Simulation summary

cubic Fe3Si (space group #225) by vdW-DF3-opt2 -> local spin moment on Fe 2.50 Bohr magnetons; vs observed: ordered moment 1.35 μB (DO3 ordered, for Fe, polarized neutron diffraction)
ferberite (FeWO4) by AM05 -> local spin moment on Fe 3.25 Bohr magnetons; vs observed: ordered moment 4.75 μB (for Fe, at 30 K, by neutron diffraction, on a powder)
orthorhombic BaFeF4 (space group #36) by r²SCANh -> local spin moment on Fe 3.40 Bohr magnetons; vs observed: ordered moment 4.2 μB (for Fe)
Fe2B2O5 (space group P-1) by r²SCAN+D4 -> local spin moment on Fe 3.38 Bohr magnetons
inverse Heusler Fe2CoSi by r²SCANh -> local spin moment on Fe 2.96 Bohr magnetons, local spin moment on Co 1.42 Bohr magnetons
B20 FeGe (space group #198) by BEEF-vdW -> local spin moment on Fe 1.30 Bohr magnetons; vs observed: ordered moment 1 μB (for Fe)
gillespite (BaFeSi4O10) by optB86b-vdW -> local spin moment on Fe 3.32 Bohr magnetons
Fe2VSn (space group Fm-3m) by r2SCAN -> local spin moment on Fe 2.21 Bohr magnetons, local spin moment on V 0.00 Bohr magnetons
magnetoplumbite-type SrFe12O19 by B3LYP -> local spin moment on Fe 3.94 Bohr magnetons, local spin moment on O 0.42 Bohr magnetons
cubic FeV2O4 (space group #227) by HSE06 -> local spin moment on Fe 3.37 Bohr magnetons, local spin moment on V 1.56 Bohr magnetons; vs observed: ordered moment 0.85 μB (spinel, for V)
hercynite (FeAl2O4) by vdW-DF-cx -> local spin moment on Fe 3.13 Bohr magnetons
thiospinel FeCr2S4 by optB88-vdW -> local spin moment on Fe 2.91 Bohr magnetons, local spin moment on Cr 2.55 Bohr magnetons; vs observed: ordered moment 4.2 μB (powder, for Fe, neutron diffraction), ordered moment 2.64 μB (cubic spinel, for Cr, 4 K, neutron powder diffraction)
rhombohedral BiFeO3 (space group R3c) by PBE+D3 -> local spin moment on Fe 3.46 Bohr magnetons; vs observed: ordered moment 3.8 μB (for Fe, approximate)
tetragonal FeTe (space group P4/nmm) by BLYP (remark: it relaxed far from the starting structure) -> local spin moment on Fe 2.49 Bohr magnetons; vs observed: ordered moment 2 μB (for Fe, approximate value, slight excess Fe, neutron diffraction)
orthorhombic FeOCl (space group #59) by revPBE (remark: it relaxed far from the starting structure) -> local spin moment on Fe 3.50 Bohr magnetons
monoclinic Fe4Al13 by PBE+D3 -> local spin moment on Fe 0.00 Bohr magnetons
magnetite (Fe3O4) by vdW-DF2 -> local spin moment on Fe 3.42 Bohr magnetons; vs observed: ordered moment 4 μB (powder, for Fe, 298 K, A (tetrahedral) site, room temperature uncertain)
B27 FeB by PBEsol -> local spin moment on Fe 1.13 Bohr magnetons; vs observed: ordered moment 1.1 μB (for Fe, 4 K, magnetisation)
tetragonal SrFe2As2 (space group #139) by MS2 -> local spin moment on Fe 2.54 Bohr magnetons; vs observed: ordered moment 1.01 μB (for Fe, in the slightly orthorhombic phase below 205 K, at 1.5 K, by neutron diffraction, on a powder)
orthorhombic YFeO3 by LAK -> local spin moment on Fe 3.91 Bohr magnetons
D03 Fe3Ga (space group Fm-3m) by AM05 -> local spin moment on Fe 2.41 Bohr magnetons; vs observed: ordered moment 2.18 μB (for Fe, 298 K, site D)
Ca2Fe2O5 (space group Pnma) by r2SCAN -> local spin moment on Fe 3.74 Bohr magnetons; vs observed: ordered moment 4.5 μB (for Fe, 4.2 K)
lawrencite (FeCl2) (space group #166) by AM05 (remark: it relaxed far from the starting structure) -> local spin moment on Fe 3.45 Bohr magnetons; vs observed: ordered moment 4.5 μB (for Fe, neutron diffraction)
filled skutterudite PrFe4P12 by RPBE (remark: 4f moments left out) -> local spin moment on Fe 0.00 Bohr magnetons